We ran DFT-PBEsol on KHCl₂ (space group C2/c, No. 15) (remark: doubtful) and found that its hole mass (harmonic mean over directions) is 1.854 m_e.
We ran DFT-r2SCAN on Ta₂Sr₂O₇ (space group Cmcm, No. 63) (at a pressure of 15 GPa) and found that its longest distance from O to its first shell of neighbours is 2.107 Å and its change in volume is -10.11 %.
When NbCs₂OCl₅ (space group I4mm, No. 107) is calculated with DFT-HSE06, the calculated smallest direct gap is 3.557 eV.
We ran PET-OMat-S (machine-learned potential) on ZnBeTe₂ (space group P3m1, No. 156) (biaxially strained by -2.25% in the (0001) plane) and found that its volume is 25.2 Å³ per atom.
When Al₂GaSbAs₂ (space group Imm2, No. 44) is calculated with DFT-PBEsol, the electron effective mass is 0.35 electron masses.
We ran MACE-MPA-0 (machine-learned potential) on In5P2AsN2 (space group R3m) (remark: without LO-TO splitting) and found that its highest zone-center phonon is 516 cm⁻¹.
We ran r²SCAN+rVV10 on SnMnF₆ (space group P1̄, No. 2) (remark: not the ground state; doubtful: it relaxed to a cell whose proportions differ from the given one's by over 8%) and found that its calculated band gap is 1.94 eV.
We ran MACE-MPA-0 (machine-learned potential) on InGaB₃As₅ (space group Cm, No. 8) and found that its formation energy is 0.09 eV per atom.
We ran DFT-r2SCAN on PtWZr₆ (space group I4/mmm, No. 139) (at a pressure of 4.5 GPa) and found that its density of states within about 0.2 eV of the Fermi level is 0.970 states/eV per atom.
When ordered CdS₀.₂₅Se₀.₂₅Te₀.₅ (space group I4̄2m, No. 121) is calculated with DFT-PBEsol, the elastic Debye temperature is 174.8 K.
When MnRb₂GeS₄ (space group I4̄2m, No. 121) is calculated with DFT-HSE06, the density is 3.350 g/cm³, the mean distance to the nearest neighbour is 2.525 Å, the lattice constant a is 8.057 Å, the lattice constant c is 6.518 Å and the mean distance from the Ge site to its 4 nearest neighbours is 2.237 Å.
We ran DFT-r2SCAN on SnCdK₂S₄ (space group I4̄2m, No. 121) (at a pressure of 3 GPa) (remark: without LO-TO splitting) and found that its highest zone-center phonon is 368 cm⁻¹.
We ran SOGGA on ZnMg₃Hg₃Se₇ (space group R3, No. 146) and found that its hole mass (harmonic mean over directions) is 0.217 m_e.
When Al₄ZnAs₄S (space group R3m, No. 160) (biaxially strained by +1.6% in the (0001) plane) is calculated with DFT-r2SCAN, the lowest optical phonon at the zone centre (negative if imaginary) is 53.98 cm⁻¹, the mean electronic relative permittivity is 7.732 and the long-wavelength refractive index (mean over directions) is 2.781.
When Ag₂Pd₆B (space group Fm3̄m, No. 225) is calculated with DFT-HSE06 (remark: doubtful: it includes the strain energy of another functional's geometry), the formation energy is -0.29 eV per atom.
When Pd4Zn2AgSn (space group P4/mmm) (on the lattice of Pd4Zn2InSn) is calculated with DFT-r2SCAN, the mean distance to the nearest neighbour is 2.729 Å and the mean distance from the Ag site to its 8 nearest neighbours is 2.763 Å.
When t-HfO₂ (biaxially strained by -1.5% in the (110) plane) is calculated with DFT-HSE06, the calculated smallest direct gap is 6.404 eV. In experiments on unstrained HfO2 (phase not stated), the smallest direct gap is 5.9 eV.
When RuRhInSn (space group F-43m) is calculated with RPA@r²SCAN, the formation energy is -0.30 eV per atom.
When shirokshinite (K₀.₅Na₀.₅MgSi₂O₅F) is calculated with r²SCAN+rVV10, the formation energy is -3.12 eV per atom.
When IrAgCu3 (space group Cm) (+3.6% biaxial strain in the (001) plane) is calculated with PET-OMAD-S (machine-learned potential), the energy relative to the unstrained cell is 33.09 meV/atom and the mean in-plane stress, positive in tension is 10.09 GPa.
When T′-La2PdO4 (space group I4/mmm) is calculated with r²SCAN+rVV10, the volume is 14.7 Å³ per atom. As measured, it has a volume of 14.82 Å³/atom (diffraction).
We ran MS-PBEl on ordered Cs₀.₅K₀.₅AgTe (space group P3̄m1, No. 164) and found that its formation energy is -0.69 eV per atom.
We ran DFT-r2SCAN on RbNaAuSb (space group Ama2) and found that its volume is 32.6 Å³ per atom.
When Al₅GaP₆ (space group P4̄m2, No. 115) (at a pressure of 2 GPa) is calculated with DFT-r2SCAN, the volume is 20.0 Å³ per atom.
We ran TASK on ordered Sr₀.₅Ca₀.₅O (space group I4₁/amd, No. 141) (uniaxially strained by +1.5% along [110]) and found that its calculated band gap is 5.04 eV.
When CuAuY₂Ge₂ (space group P3m1, No. 156) is calculated with DFT-HSE06 (remark: doubtful: it includes the strain energy of another functional's geometry), the formation energy is -0.85 eV per atom.
We ran DFT-HSE06 on ordered Ge₀.₂₅Si₀.₇₅ (space group I4̄2d, No. 122) (uniaxially strained by +3% along [100]) and found that its volume is 21.0 Å³ per atom.
When hexagonal HgO (biaxially strained by +1.5% in the (112̄0) plane) is calculated with HSE06+D3(BJ) (remark: without LO-TO splitting), the highest zone-center phonon is 637 cm⁻¹.
When TiNaKF₆ (space group P312, No. 149) (biaxially strained by +2% in the (101̄0) plane) is calculated with DFT-r2SCAN, the energy relative to the unstrained cell is 1.401 meV/atom and the mean in-plane stress, positive in tension is 0.675 GPa.
When WCr₃Sb₈ (space group P422, No. 89) (biaxially strained by -2.4% in the (110) plane) is calculated with r²SCAN+rVV10, the calculated band gap is 0.00 eV.
We ran DFT-HSE06 on Hg4CdS5 (space group R3m) (on the lattice of Hg4ZnS5) and found that its calculated band gap is 0.69 eV.
When Ba₃As₂Sb (space group P6̄2m, No. 189) is calculated with PET-OMAD-S+D3(BJ) (machine-learned potential), the volume is 35.4 Å³ per atom.